Simulation summary

Nb2Co2SiGe (P-4m2) (-2.4% axial strain in the [001] direction) was studied in HSE06 hybrid DFT, where its a equals 3.985 Å, its lattice parameter c equals 5.466 Å, its density ρ equals 7.736 g/cm^3, its mean nearest-neighbour (NN) spacing equals 2.411 Å, its d_min(Co–first shell) equals 2.402 Å and its longest Co–X distance (X = first-shell neighbor) equals 2.431 Å.

Within HSE06+D3, C8H10 (Pbca) ((100) biaxial strain, ε = -3%) (remark: doubtful: two programs disagree under rVV10) is found to have an a of 6.093 Å and a lattice parameter c of 6.757 Å. Experiment gives C8H10 (Pbca) a = 5.953, b = 16.743, c = 7.059 Å (150 K, diffraction, on the paper's own axes).

Within DFT (PBEsol), K4Cd4As2BiSb (I4mm) is found to have a Voigt–Reuss–Hill shear modulus of 14.12 GPa, a VRH Young's modulus of 35.74 GPa, a single-crystal elastic constant C11 of 50.18 GPa, a single-crystal elastic constant C12 of 18.25 GPa, a single-crystal elastic constant C13 of 14.91 GPa and a single-crystal elastic constant C33 of 36.14 GPa.

PbO2 (Pnma) (+1.5% biaxial strain in the (010) plane) was studied in MACE-MPA-0 (machine-learned potential), where its strain energy per atom equals 3.031 meV atom⁻¹ and its avg. in-plane stress (+ = tension) equals 2.239 GPa.

Within MACE-MPA-0 (machine-learned potential), ZnSnSe3 (R-3) (remark: without LO-TO splitting) is found to have a highest-frequency Γ mode without LO–TO splitting of 213 cm⁻¹.

Within r2SCAN meta-GGA, α-Bi2O3 (P21/c) is found to have a d_min(Bi–first shell) of 2.134 Å and a longest Bi–X distance (X = first-shell neighbor) of 2.809 Å.

Within r2SCAN meta-GGA, β-CuCNS (P63mc) (strained +2.25% in shear between [0001] and [11-20]) is found to have an electron effective mass of 0.76 m_0.

Within HSE06+D3, C6H12S2 (P-1) (remark: doubtful) is found to have a direction-averaged hole mass mh (harmonic mean) of 5.457 m_0.

C10H12Br2CuN4O2 (P-1) (at a pressure of 4 GPa) was studied in PBEsol+DMFT, where its theoretical band-gap energy equals 0.00 eV.

Within PET-OMAD-S (machine-learned potential), ZrTa3C4 (C2/m) (+0.8% axial strain in the [100] direction) is found to have a strain energy per atom of 0.691 meV atom⁻¹ and a uniaxial stress (tension positive) of 2.459 GPa.

Mn3Co2PtNi2 (Fmm2) ((001) biaxial strain, ε = +2.4%) was studied in r2SCAN meta-GGA (remark: doubtful: it relaxed to a cell whose proportions differ from the given one's by over 8%), where its net magnetic moment μ equals 0.00 μB/atom.

Within HSE06 hybrid DFT, Ga3Al2As5 (I-4m2) ((001) biaxial strain, ε = -1%) (remark: doubtful: the k-mesh, or the interpolation on it, may be too coarse) is found to have a theoretical min. direct gap of 1.961 eV. When Al0.40Ga0.60As (alloy, F-43m) is measured, the band gap is 1.92 eV (film, 296 K, band-edge photoluminescence peak energy, composition by AES).

AgSe (I4/m) was studied in HSE12s, where its average DOS within approximately ±0.2 eV of the Fermi level equals 0.290 states/eV per atom.

Within r2SCAN meta-GGA, GaSbO4 (P2/c) is found to have a cell volume per atom of 10.6 Å³/atom.

Within HSE06 hybrid DFT, Au4MnSe4 (I-42m) is found to have a net magnetic moment μ of 0.44 μB/atom.

Within DFT (PBEsol), V4Pt (Fmmm) (at a pressure of 12 GPa) is found to have a bulk modulus B of 270 GPa.

Hf2TeSe6 (P-31m) was studied in DFT-LDA, where its theoretical band-gap energy equals 1.15 eV.

delafossite ScCuO2 (R-3m) ((0001) biaxial strain, ε = +3%) was studied in HSE06 hybrid DFT, where its electron effective mass equals 0.71 m_0.

Co8P8Te5Se3 (P1) ((001) biaxial strain, ε = -1%) was studied in r2SCAN meta-GGA (remark: doubtful: the cell isn't fully relaxed), where its cell volume per atom equals 15.8 Å³/atom.

Within rev-vdW-DF2, PSe2 (C2) (remark: doubtful: it relaxed to a cell whose proportions differ from the given one's by over 8%) is found to have a direction-averaged hole mass mh (harmonic mean) of 0.590 m_0.

Within r2SCAN meta-GGA, Zn5Se4Te (I4/mmm) is found to have an average DOS within approximately ±0.2 eV of the Fermi level of 0.249 states/eV per atom.

Within DFT-LDA, TiC (P-6m2) is found to have an average DOS within approximately ±0.2 eV of the Fermi level of 0.217 states/eV per atom and an average vF of 2.352 10⁵ m/s.

AuZn5 (Cmmm) was studied in OFR2, where its reflectivity at 589 nm equals 84.39 %, its refractive index at a wavelength of 589 nm equals 1.304, its k (589 nm) equals 5.302, its refractive index at a wavelength of 193 nm equals 0.656 and its k (193 nm) equals 1.751.

NaAc2FeSe6 (Fm-3m) was studied in DFT-LDA (remark: doubtful: it includes the strain energy of another functional's geometry), where its formation energy per atom equals -1.02 eV per atom.